As measured, ZnPo (F-43m) has a volume of 31.39 Å³/atom (diffraction). Within r²SCAN, zincblende ZnPo is found to have a volume of 32 Å³/atom.
Within r²SCAN, Ca1 F6 Mn1 (space group R-3) is found to have a volume of 14 Å³/atom.
ScRhTe (space group F-43m) was studied in HSE06, where its volume equals 20 Å³/atom.
usovite-type Ba2CaCoV2F14 was studied in r²SCAN+U, where its volume equals 14 Å³/atom.
C2 Cr1 Sc1 (space group P63/mmc) was studied in r²SCAN, where its volume equals 10 Å³/atom.
Ca3Rh4Ge4 (space group I-43m) was studied in r²SCAN, where its volume equals 20 Å³/atom.
La2Zn15Al2 (space group R-3m) was studied in r²SCAN, where its volume equals 16 Å³/atom.
Within r²SCAN, Cu1 Gd1 Sb2 (space group P4/nmm) is found to have a volume of 23 Å³/atom.